Calculated properties

r2SCAN meta-GGA run on Cr₂SiO₄ (space group Fddd) finished: cell volume per atom = 10.9 Å^3/atom; vs measured: volume 10.89 Å³/atom (diffraction)
SCAN run on PbSiO3 (space group P2/c) finished: cell volume per atom = 14.8 Å^3/atom; vs measured: volume 14.79 Å³/atom (diffraction)
DFT-LDA run on geikielite (MgTiO3) (space group R-3) (remark: the highest polar mode's) finished: long-wavelength transverse optical (TO) phonon frequency = 714 1/cm
HSEsol run on cristobalite-type BPO₄ finished: calculated minimum direct band gap = 9.70 eV
HISS run on Pd₃P₂S₈ (space group P3̄m1), geometry: r2SCAN-rVV10 finished: calculated minimum direct band gap = 3.40 eV
HSE06+D3 run on NaInSe2 (space group R-3m) finished: cell volume per atom = 22.6 Å^3/atom; vs measured: volume 23.79 Å³/atom (diffraction)
HSE06+D3 run on rock salt NaBr (space group Fm3̄m) finished: calculated minimum direct band gap = 5.61 eV; vs measured: band gap 7.5 eV (NaCl structure, approximate value)
rVV10 run on BiTeI (space group P3m1) (remark: without LO-TO splitting) finished: highest phonon wavenumber at q = 0 (without LO–TO splitting) = 142 1/cm; vs measured: highest zone-centre phonon 150 cm⁻¹ (trigonal layered ambient-pressure phase, single crystal, polarised Raman spectroscopy)
optB88-vdW run on marcasite-type FeSe₂ (space group Pnnm) finished: bulk modulus K = 118 GPa; vs measured: bulk modulus 114.1 GPa (marcasite type (ferroselite), single crystal, 298 K, third-order Birch-Murnaghan fit, pressure derivative fixed at 4.6, X-ray diffraction under pressure)
rVV10 run on bcc Cr finished: cell volume per atom = 11.8 Å^3/atom; vs measured: volume 11.99 Å³/atom (diffraction)
revPBE run on alpha-ThSi2-type LaSi₂ finished: cell parameter a = 4.365 Å, cell parameter along the c axis = 13.939 Å; vs measured: a = 4.322, c = 13.86 Å (α-ThSi2 type)
optB86b-vdW run on NaYbP2S6 (space group P-1) finished: cell parameter a = 6.817 Å, lattice parameter b = 7.059 Å, cell parameter along the c axis = 9.052 Å, unit-cell parameter α = 87.83 °, unit cell parameter beta = 87.34 °, γ = 89.05 °